Computed values

PBE gives PbZrS (P4/nmm) (-1.5% biaxial strain in the (001) plane) a volume of 22.2 Å³ per atom.
MACE-MPA-0 (machine-learned potential) predicts that Ru2PbSrO6 (Imm2) has a volume of 12.7 Å³ per atom.
PET-OMat-S (machine-learned potential) predicts that MnRu3 (P4/mmm) has a volume of 13.2 Å³ per atom.
SevenNet-0+D3(BJ) (machine-learned potential) predicts that BiSb3SeTe5 (Cm) (-3% biaxial strain in the (100) plane) has a volume of 30.3 Å³ per atom.
rev-vdW-DF2 gives CdSn3Se4 (C2/m) a volume of 26.6 Å³ per atom.
PET-OMat-S (machine-learned potential) gives BiInAg (Imm2) (-2% uniaxial strain along [010]) a volume of 25.5 Å³ per atom.
PBE+D3(BJ) predicts that ZrSeTe (P-6m2) has a volume of 26.7 Å³ per atom.
LDA gives ordered GeS0.5Se0.5 (Pm) a volume of 20.5 Å³ per atom.
PBE gives Co9PrGe2 (I41/amd) a volume of 13.0 Å³ per atom.
PBE predicts that InAu7O4 (C2/m) (+1% biaxial strain in the (100) plane) has a volume of 19.6 Å³ per atom.
r2SCAN+D3(BJ) gives BiSb3Se4Te2 (Pm) a volume of 29.4 Å³ per atom.
r2SCAN gives Sn2Si4C5Ge (Pm) (+2.4% uniaxial strain along [100]) a volume of 13.4 Å³ per atom.
CHGNet 0.3.0 (machine-learned potential) gives Ni2BiInO6 (R3) a volume of 12.0 Å³ per atom.
PBE gives Sn2As2O7 (P21/c) a volume of 18.2 Å³ per atom.
PET-MAD-S 1.6 (machine-learned potential) predicts that Ag2ClBr (Amm2) has a volume of 22.2 Å³ per atom.
MACE-MPA-0 (machine-learned potential) gives Bi3LaO8 (Cm) a volume of 15.5 Å³ per atom.
MACE-MPA-0 (machine-learned potential) predicts that LuScO3 (P3m1) has a volume of 12.0 Å³ per atom.
PET-OMat-S (machine-learned potential) predicts that Sn4Ni3Co3S4 (Cm) (-0.8% biaxial strain in the (001) plane) has a volume of 16.0 Å³ per atom.
PBE predicts that AlGaNAs (P3m1) (-2% biaxial strain in the (0001) plane) has a volume of 16.3 Å³ per atom.
PBE predicts that AlIn3NSb3 (Pmm2) has a volume of 28.8 Å³ per atom.
SevenNet-l3i5 (machine-learned potential) predicts that Ru2TaBa3O9 (P4/mmm) (remark: not the ground state) has a volume of 13.7 Å³ per atom.
r2SCAN+D3(BJ) predicts that BiSbSTe2 (R3m) has a volume of 30.6 Å³ per atom.
PBE+D3(BJ) gives VMo2WS8 (Pmm2) a volume of 17.0 Å³ per atom.
PW91 predicts that rock salt ScN (Fm-3m) has a volume of 11.5 Å³ per atom. Measurements on ScN (Fm-3m) find a volume of 10.94 Å³/atom (diffraction).
RPBE gives SnZn3MgO6 (R3m) a volume of 12.7 Å³ per atom.
PET-MAD-S 1.6+D3(BJ) (machine-learned potential) predicts that wurtzite GaN (P63mc) has a volume of 11.3 Å³ per atom. Experimentally, GaN (P63mc) has a volume of 11.52 Å³/atom (diffraction).
rev-vdW-DF2 predicts that ordered SnMoSe1.5Te2.5 (P3m1) has a volume of 26.0 Å³ per atom.
SevenNet-l3i5 (machine-learned potential) gives Al2NiCo3 (Amm2) a volume of 11.6 Å³ per atom.
vdW-DF-cx predicts that Sr3RbAsSe2 (P4/mmm) (-2% biaxial strain in the (001) plane) has a volume of 34.6 Å³ per atom.
MACE-MPA-0 (machine-learned potential) predicts that ordered Ti6InSn0.5Si0.5 (P-6m2) has a volume of 17.4 Å³ per atom.
PBE predicts that ordered LiCaSb0.5As0.5 (Pmm2) (-2.4% uniaxial strain along [100]) has a volume of 23.5 Å³ per atom.
PBE predicts that rock-salt TiN (Fm-3m) has a volume of 9.6 Å³ per atom. As measured, it has a volume of 9.51 Å³/atom (diffraction).